DFT results

formula  symmetry  functional  result  measured
ordered BaHf0.5Zr0.5O3  P4/mmm  PET-OMat-S (machine-learned potential)  c44 88.76 GPa  -
Zn2NCl  R3m  PBE+D3(BJ)  c44 4.27 GPa  -
ordered Sn0.5Ge0.25Si0.25  P-4m2  PET-MAD-S 1.6 (machine-learned potential)  c44 32.08 GPa; VRH Poisson's ratio 0.304; estimated Vickers hardness (empirical correlation) 3.683 GPa  -
Ga3B2As4Sb  R3m  GGA-PBE  c44 39.37 GPa  -
AlInO3  R32  SevenNet-l3i5+D3(BJ) (machine-learned potential)  c44 82.62 GPa; VRH Poisson's ratio 0.307; longitudinal wave velocity of the polycrystalline aggregate 7.295 km/s; isotropic aggregate VS 3.852 km/s; Debye temperature from elastic wave velocities 581.6 K  -
ordered Sc0.5In0.5N  R-3m  PET-OMat-S (machine-learned potential)  c44 74.32 GPa  -
Cd3F2Br4  I4/mmm  SevenNet-l3i5+D3(BJ) (machine-learned potential)  c44 3.35 GPa  -
CoMnS2  P-3m1  PET-OMat-S (machine-learned potential)  c44 41.54 GPa; VRH Poisson's ratio 0.174; longitudinal wave velocity of the polycrystalline aggregate 4.750 km/s; isotropic aggregate VS 2.983 km/s; Debye temperature from elastic wave velocities 406.1 K  -
Nb3Ta2Ti3C4  P3m1  PET-OMAD-S (machine-learned potential)  c44 55.68 GPa; VRH Poisson's ratio 0.299  -
ferroelectric NbLiO3  R3c  MACE-MPA-0 (machine-learned potential)  c44 32.89 GPa; VRH Poisson's ratio 0.302; longitudinal wave velocity of the polycrystalline aggregate 5.877 km/s; isotropic aggregate VS 3.131 km/s; Debye temperature from elastic wave velocities 465.7 K  C44 = 60.1 GPa (trigonal, single crystal, 293 K, ultrasonic), Poisson's ratio = 0.258 (trigonal, single crystal, 293 K, Hill average of single-crystal constants, adiabatic, resonance), longitudinal speed of sound = 6.6 km/s (single crystal), transverse speed of sound = 3.57 km/s, Debye temperature = 583 K (4 to 10 K, calorimetric, niobium-rich crystal, heat capacity)
ordered Mg0.5Zn0.5Se  R3m  PET-OMAD-S+D3(BJ) (machine-learned potential)  c44 14.58 GPa  -
TaNbN2  P-6m2  PET-OMAD-S (machine-learned potential)  c44 202.0 GPa  -
Ta2WMo2  I4mm  EAM (force field)  c44 108.5 GPa  -
HfMoN2  P-6m2  PET-OMat-S (machine-learned potential)  c44 118.8 GPa; VRH Poisson's ratio 0.310  -
Ge4TeSe3  R3m  GGA-PBEsol  c44 33.78 GPa; maximum zone-centre phonon frequency ω_max of the modelled cell 143.0 cm⁻¹; VRH Poisson's ratio 0.237; longitudinal wave velocity of the polycrystalline aggregate 3.839 km/s; isotropic aggregate VS 2.254 km/s; Debye temperature from elastic wave velocities 258.1 K  -
SnPbSSe  R3m  PET-OMat-S (machine-learned potential)  c44 12.24 GPa; VRH Poisson's ratio 0.333; longitudinal wave velocity of the polycrystalline aggregate 2.898 km/s; isotropic aggregate VS 1.451 km/s; Debye temperature from elastic wave velocities 160.5 K  -
Al2CoRh  P4/mmm  SevenNet-l3i5 (machine-learned potential)  c44 94.58 GPa; VRH Poisson's ratio 0.336; longitudinal wave velocity of the polycrystalline aggregate 6.421 km/s; isotropic aggregate VS 3.189 km/s; Debye temperature from elastic wave velocities 456.7 K  -
β-Ge3N4  P6_3/m  PET-OMat-S+D3(BJ) (machine-learned potential)  c44 60.71 GPa  -
Ti3CN2  P-3m1  PET-MAD-S 1.6 (machine-learned potential)  c44 188.9 GPa  -
ilmenite-type TaLiO3  R-3  PET-OMAD-S (machine-learned potential)  c44 15.86 GPa; VRH Poisson's ratio 0.332; longitudinal wave velocity of the polycrystalline aggregate 4.330 km/s; isotropic aggregate VS 2.170 km/s; Debye temperature from elastic wave velocities 324.8 K  TaLiO3 (R3c): longitudinal speed of sound = 6.19 km/s (acoustic velocity for backward Brillouin scattering), Debye temperature = 504 K (from elastic constants, tantalum-rich crystal); TaLiO3 (trigonal, R3c): Poisson's ratio = 0.207 (298 K, Hill average of single-crystal elastic constants), transverse speed of sound = 3.514 km/s (298 K, Hill average of single-crystal elastic constants)
AgGaTe2  I-42d  PET-OMAD-S (machine-learned potential)  c44 23.33 GPa; VRH Poisson's ratio 0.333; longitudinal wave velocity of the polycrystalline aggregate 3.398 km/s; isotropic aggregate VS 1.702 km/s; Debye temperature from elastic wave velocities 182.9 K  longitudinal speed of sound = 2.99 km/s, Debye temperature = 212 K (chalcopyrite)
Al5Ga2  R-3m  PET-OMAD-S (machine-learned potential)  c44 20.31 GPa  -
LaGe2NbO8  I-4m2  SevenNet-0 (machine-learned potential)  c44 35.09 GPa; maximum zone-centre phonon frequency ω_max of the modelled cell 812.2 cm⁻¹; VRH Poisson's ratio 0.360; longitudinal wave velocity of the polycrystalline aggregate 6.462 km/s; isotropic aggregate VS 3.018 km/s; Debye temperature from elastic wave velocities 428.9 K  -
ordered In0.75Ga0.25Se0.625S0.375  P3m1  MACE-MPA-0+D3(BJ) (machine-learned potential)  c44 10.76 GPa  -